| formula | symmetry | system | measured | theory | remark | calculated bandgap energy [eV] |
|---|---|---|---|---|---|---|
| La<sub>3</sub>In<sub>2</sub> | Immm, No. 71 | -3.6% biaxial strain in the (010) plane | - | HSEsol+SOC | - | 0.00 |
| K<sub>3</sub>H<sub>2</sub>F | Immm, No. 71 | at 3 GPa | - | HSE06 | - | 5.09 |
| B2Al4Sb5As | P3m1 | - | - | r2SCAN | doubtful: the gap is so narrow that the bands may be crossed or inverted | 0.05 |
| AgF | I4/mmm, No. 139 | on the lattice of HgF | unstrained AgF (rocksalt, Fm-3m): band gap 2.8 eV (indirect) | LDA | - | 0.00 |
| PtNi | R-3m, No. 166 | +0.5% biaxial strain in the (11-20) plane | unstrained Pt0.5Ni0.5 (alloy, disordered fcc, Fm-3m): band gap 0 eV (a metal, no gap) | PBEsol | - | 0.00 |
| AlInN<sub>2</sub> | P-4m2, No. 115 | +1% uniaxial strain along [100] | Al0.5In0.5N (alloy, wurtzite, P63mc): optical gap 2.56 eV (film, sputtered on sapphire, degenerate n-type 10^20-10^21 cm-3, Burstein-Moss shifted) | HSE06 | - | 2.21 |
| CsMgSbBr<sub>6</sub> | P312, No. 149 | - | - | HSE06 | - | 3.82 |
| W3Rh | Pm-3m | - | - | HISS | - | 0.00 |
| Ca<sub>3</sub>SiO | Imma, No. 74 | -3.6% uniaxial strain along [010] | unstrained Ca3SiO (Imma): band gap 0.87 eV (powder, diffuse reflectance) | HSE06 | - | 0.29 |
| Au<sub>2</sub>GeSiS<sub>4</sub> | Fmm2, No. 42 | - | - | HSE06 | - | 1.79 |
| Ba<sub>3</sub>Sr<sub>5</sub>Si<sub>16</sub> | Pm, No. 6 | - | - | PBEsol | - | 0.52 |
| GaAl<sub>3</sub>AsSb<sub>3</sub> | Amm2, No. 38 | at 1 GPa | - | PBEsol | - | 0.00 |
| Cs<sub>6</sub>Au<sub>2</sub>IBr<sub>3</sub> | C2, No. 5 | - | - | r2SCAN+D4 | - | 3.60 |
| Mg<sub>2</sub>Zn<sub>2</sub>S<sub>3</sub>Se | Pm, No. 6 | - | - | HISS+SOC | - | 3.82 |
| GaGeAs | R-3m, No. 166 | on the lattice of GaGeSb | - | HSE06 | - | 0.00 |
| YAgSi | P6<sub>3</sub>mc, No. 186 | on the lattice of YAgGe | - | PBEsol | - | 0.00 |
| Pd<sub>3</sub>Al | I4/mmm, No. 139 | - | - | MS-PBEl | - | 0.00 |
| CuGeF6 | P-1 | -1% biaxial strain in the (001) plane | - | GW (G0W0 from HSE06) | - | 8.58 |
| Y<sub>2</sub>Cu<sub>2</sub>Sn | P2/m, No. 10 | - | - | PBEsol | - | 0.00 |
| PbSb2O6-type SrSb2O6 | P-31m | - | band gap 5.0 eV (powder, optical) | LMBJ | - | 5.16 |
| Hf<sub>2</sub>Mo<sub>3</sub>Cr | R-3m, No. 166 | - | - | HSE06 | - | 0.00 |
| Co<sub>3</sub>Ir<sub>3</sub>Ni<sub>2</sub>Si<sub>4</sub> | I-42m, No. 121 | - | - | LDA | - | 0.00 |
| BaCuZnAl | R3m, No. 160 | - | - | r2SCAN | - | 0.00 |
| Pd9Mg2Zn | P-3m1 | - | - | HSE06 | - | 0.00 |
| In<sub>5</sub>As<sub>3</sub>SO<sub>2</sub> | Pmm2, No. 25 | -0.8% uniaxial strain along [100] | - | PBEsol+D3 | - | 0.00 |
| Ca2Ti2SnO8 | C2/m | - | - | HSE06 | - | 4.75 |
| BiScS<sub>3</sub> | P2<sub>1</sub>/m, No. 11 | - | - | r2SCAN-L | - | 1.76 |
| famatinite (Cu<sub>3</sub>SbS<sub>4</sub>) | - | - | band gap 0.74 eV (famatinite, 298 K) | PBEsol | - | 0.00 |
| Hf<sub>2</sub>W<sub>3</sub> | R-3m, No. 166 | - | - | HSE06 | - | 0.00 |
| InGa<sub>2</sub>B<sub>2</sub>As<sub>5</sub> | R3m, No. 160 | - | - | optB88-vdW | - | 0.00 |
| Cd<sub>7</sub>S<sub>4</sub>Se<sub>3</sub> | R3m, No. 160 | - | - | r2SCAN | - | 1.13 |
| SrBi2S6 | P-31m | - | - | rMGGAC | - | 0.55 |